Simulation summary

Within PET-OMat-S (machine-learned potential), VFe2Al (Fm-3m) (+0.5% biaxial strain in the (001) plane) is found to have an atomic volume of 11.7 Å^3/atom.

Within r2SCAN, Cu4IrNiAl6 (P4mm) is found to have an atomic volume of 12.8 Å^3/atom.

Within EAM (force field), Ni2Ag3Cu2 (C2/m) is found to have an atomic volume of 14.3 Å^3/atom.

Within PET-OMAD-S (machine-learned potential), TiPd2 (I4/mmm) is found to have an atomic volume of 14.9 Å^3/atom.

CO2 (P42/mnm) (at 4 GPa) was studied in LDA, where its atomic volume equals 10.1 Å^3/atom. As measured, CO2 (Pa-3) at ambient pressure has a volume of 14.82 Å³/atom (150 K, diffraction).

Within MACE-MPA-0 (machine-learned potential), La2CoSn (Pnma) is found to have an atomic volume of 28.0 Å^3/atom.

Within rev-vdW-DF2, ZrPtSe3Te (Cm) (at 1.5 GPa) is found to have an atomic volume of 24.0 Å^3/atom.

Within SOGGA, Ca3Hg2As4 (C2/m) is found to have an atomic volume of 22.8 Å^3/atom.

Within PBEsol, MnRh2Ga (I4/mmm) is found to have an atomic volume of 13.3 Å^3/atom.

C5H8O3S2 (P21/c) (at 1 GPa) was studied in PET-MAD-S 1.6+D3(BJ) (machine-learned potential), where its atomic volume equals 10.1 Å^3/atom. Measurements on C5H8O3S2 (P21/c) at ambient pressure find a volume of 11.37 Å³/atom (150 K, diffraction).

Within SevenNet-l3i5+D3(BJ) (machine-learned potential), NaNCO (Cmcm) (at 8 GPa) (remark: doubtful: it relaxed to a cell whose proportions differ from the given one's by over 8%) is found to have an atomic volume of 12.4 Å^3/atom.

CoPt2Ni9 (P4/mmm) (-1.6% uniaxial strain along [100]) was studied in SevenNet-0 (machine-learned potential), where its atomic volume equals 11.7 Å^3/atom.